Computed values

C4 Ta3 Zr1 (P4/mmm, No. 123)
functional: linear response in PBEsol
electron-phonon interaction constant λ: 0.73

Li1 Si8 (R3m, No. 160)
functional: r2SCAN
maximum zone-center phonon frequency without the nonanalytic correction: 492 cm-1
min. optical phonon freq.: 98 cm-1
r.m.s. frequency √⟨ω²⟩ of the vibrational modes: 333 cm-1

C1 N1 Nb2 (R-3m, No. 166)
functional: linear response in PBEsol
electron-phonon interaction constant λ: 0.73

TlAgTe2 (I-4m2)
functional: r2SCAN
E_f: -0.14 eV atom⁻¹
observed: formation enthalpy -62.1 kJ/mol (298 K, EMF)

L10 TiAl
functional: r2SCAN
ρ_calc: 3.87 g/cm3
energy above the lowest-energy combination of other phases: -21 meV/atom
crystal binding energy relative to isolated atoms: 4.58 eV atom⁻¹
total DOS at the Fermi energy: 0.78 per eV per atom
observed: TiAl (L1_0, P4/mmm): cohesive energy 4.51 eV per atom; TiAl (γ, tetragonal, P4/mmm): density 3.84 g/cm³

O8 Sn1 Zn6 (Fm-3m, No. 225)
functional: r2SCAN
bulk elastic modulus: 159 GPa

Bi3 I2 Na1 O4 (Amm2, No. 38)
functional: HSE06
E_f: -1.17 eV atom⁻¹

Al1 C1 Yb3 (Pm-3m, No. 221)
functional: r2SCAN
remark: the magnetic order is undecided
site magnetic moment (max.): 0.44 Bohr magnetons
net magnetization: 0.23 T
modulus of the electron spin polarization P(EF): 74 %
energy by which FM order is favored over the best competing order: 1 meV per magnetic atom